First-principles data

Calculations on Sr3TaN3 in Cmcm with SevenNet-0+D3(BJ) (machine-learned potential) yield a volume of 19 Å³/atom. Calculations on CaGeAs<sub>2</sub>O<sub>8</sub> in C2/m with HSE yield a volume of 13 Å³/atom. Calculations on the Hf-Mn-Rh compound Hf<sub>4</sub>MnRh<sub>3</sub> in P4/mmm (+0.8% uniaxial strain along [110]) with PET-OMAD-S (machine-learned potential) yield a volume of 16 Å³/atom. Calculations on cubic perovskite BaTiO<sub>3</sub> with GGA-PBEsol yield a volume of 13 Å³/atom. In the lab, it shows a volume of 13.14 Å³/atom (298 K, diffraction). With MS-B86bl, we obtain for the Mo-Pt compound MoPt<sub>3</sub> in Pmmn a volume of 15 Å³/atom. Calculations on the vanadium sulfide VS<sub>2</sub> in Fd-3m with r²SCAN yield a volume of 18 Å³/atom. Calculations on the magnesium zirconium telluride MgZrTe<sub>2</sub> in P6<sub>3</sub>/mmc (at 2 GPa) with r²SCAN yield a volume of 25 Å³/atom. Calculations on CaLaZn in I4mm with r²SCAN yield a volume of 31 Å³/atom. Calculations on the tin germanide SnGe<sub>5</sub> in Cm (at 1.5 GPa) with r²SCAN yield a volume of 24 Å³/atom. Calculations on the sodium titanium sulfide NaTiS<sub>2</sub> in P-3m1 with SCAN+rVV10 yield a volume of 18 Å³/atom. As measured, NaTiS2 (R-3m) has a volume of 17.87 Å³/atom (diffraction). Calculations on Fe3Pd in Pmmn with HSE yield a volume of 14 Å³/atom. When Fe3Pd (Pm-3m) is measured, the volume is 13.91 Å³/atom (diffraction). Calculations on the gallium lutetium oxide GaLuO<sub>3</sub> in P2/m with GAM yield a volume of 20 Å³/atom.